formula  symmetry  system  functional  result  experiment
Al3P2As  I-4m2  -  B3PW91  computed band-gap energy 2.68 eV  -
palladinite (palladium monoxide)  -  at p = 15 GPa  HSE06  computed band-gap energy 0.95 eV  PdO (P42/mmc) at ambient pressure: optical gap = 0.6 eV (298 K, diffuse reflectance)
Ir2Sb  Fm-3m  -  PBE  atomic volume 18.6 Å³ per atom  -
CuAgO  Cmme, no. 67  -  r2SCAN  atomic volume 15.2 Å³ per atom  -
fluorite-type cobalt disilicide  -  at p = 8 GPa  PBEsol  atomic volume 12.0 Å³ per atom  CoSi2 (Fm-3m) at ambient pressure: volume = 12.87 Å³/atom (diffraction)
SrMg2N2  P-3m1  -  LDA  hole conductivity effective mass (directional harmonic mean) 0.437 m_e  -
cubic boron monoarsenide  F-43m, no. 216  -  GW (G₀W₀@PBEsol)  computed band-gap energy 1.75 eV  band gap = 1.82 eV (cubic (zinc blende), single crystal, 300 K, UV-visible absorption)
Ru2TiAl  P4/mmm, no. 123  -  MACE-MPA-0 (machine-learned potential)  RuAl–RuTi mixing energy (Pm-3m endmembers as reference) -41.30 meV atom⁻¹  -
HfTaC2  P-3m1, no. 164  -  r2SCAN  atomic volume 12.4 Å³ per atom  -
Ca4SeO3  Pm-3m, no. 221  -  PBEsol  transverse acoustic velocity v_T in polycrystalline form 4.072 km s⁻¹; Debye characteristic temperature from elastic data 519.9 K  -
rock-salt barium monoselenide  Fm-3m, no. 225  at p = 3 GPa  GLLB-SC  electron effective mass m* 0.40 m_e  -
BeTe  F-43m  -  PBEsol  relative permittivity ε_r (electronic contribution, averaged over directions) 7.540; isotropic average of the lattice thermal conductivity tensor at room temperature 85.63 W/m-K; isotopically pure lattice thermal conductivity κ_pure at room temperature, averaged over x, y and z 178.1 W/m-K; long-wavelength refractive index n_∞ averaged over polarisation directions 2.746; optical birefringence (extraordinary minus ordinary) 0.000  electronic permittivity = 7 (zinc blende, 298 K, infrared reflection), refractive index = 2.65 (at 589 nm)